Calculated properties

At the HSE06 level, In2GaS (Cmcm) (-3% isotropic strain within the (010) plane) shows an atomic volume of 22 Å³/atom.
According to r2SCAN+D3(BJ), PtV2Se6 (C2/m) (non-spin-polarized) has an atomic volume of 20 Å³/atom.
At the r2SCAN level, Ga4Al3P3Sb4 (R3m) (-1.6% isotropic strain within the (0001) plane) shows an atomic volume of 25 Å³/atom.
According to PET-MAD-S 1.6+D3(BJ) (machine-learned potential), C16H11ClO (P1) has an atomic volume of 10 Å³/atom. In experiments on it, the volume is 10.22 Å³/atom (100 K, diffraction).
At the HISS level, Cd5Hg3Se6Te2 (R3m) shows an atomic volume of 30 Å³/atom.
According to rVV10, ZrS2 (R-3m) has an atomic volume of 25 Å³/atom.
According to MACE-MPA-0 (machine-learned potential), Cd4SSe2Te (P4/mmm) (at 3 GPa) has an atomic volume of 23 Å³/atom.
According to HSE06, Ba6MgZn2In3 (Immm) has an atomic volume of 38 Å³/atom.
According to HSEsol, Ba2ZnSeO6 (Fm-3m) has an atomic volume of 12 Å³/atom.
According to PBEsol, Ti6MoCo5 (Immm) has an atomic volume of 13 Å³/atom.
According to HSE06, TaMnIrRh (I-4m2) (remark: doubtful: it relaxed to a cell whose proportions differ from the given one's by over 8%) has an atomic volume of 15 Å³/atom.
At the r2SCAN+D3(BJ) level, WMo2SnSe8 (P3m1) shows an atomic volume of 22 Å³/atom.
At the PET-OMAD-S+D3(BJ) (machine-learned potential) level, Bi2Ge2O7 (Fd-3m) shows an atomic volume of 12 Å³/atom.
At the r2SCAN level, W3Ta2NbAl2 (Pm) shows an atomic volume of 16 Å³/atom.
According to PET-OMat-S (machine-learned potential), CaFeOTe (P21/m) (+1% isotropic strain within the (001) plane) has an atomic volume of 22 Å³/atom.
At the EAM (force field) level, Au5Cu3 (I4mm) (at 8 GPa) shows an atomic volume of 14 Å³/atom.
According to PBEsol, In5GaAl2N2P6 (Cm) (uniaxial [001] strain of -1%) has an atomic volume of 21 Å³/atom.
According to PET-OMat-S (machine-learned potential), TaNbNiAl (F-43m) has an atomic volume of 16 Å³/atom.
According to PBEsol, ScAl2Ga2N5 (I-4m2) (Imm2 atomic arrangement with 0% mixed pairs) (remark: doubtful: it relaxed to a cell whose proportions differ from the given one's by over 8%) has an atomic volume of 12 Å³/atom.
According to r2SCAN, TiIrCu4 (F-43m) (-1.2% isotropic strain within the (001) plane) has an atomic volume of 12 Å³/atom.
According to rev-vdW-DF2, Ta2W2S7Te (P3m1) has an atomic volume of 20 Å³/atom.
At the HSE06 level, Mn6GaGe (P4/mmm) (+2% isotropic strain within the (100) plane) (remark: doubtful) shows an atomic volume of 17 Å³/atom.
According to rev-vdW-DF2, SnBrCl (Cmmm) has an atomic volume of 35 Å³/atom.
According to MS0, SrCuPb (P63/mmc) (remark: doubtful: it relaxed to a cell whose proportions differ from the given one's by over 8%) has an atomic volume of 28 Å³/atom.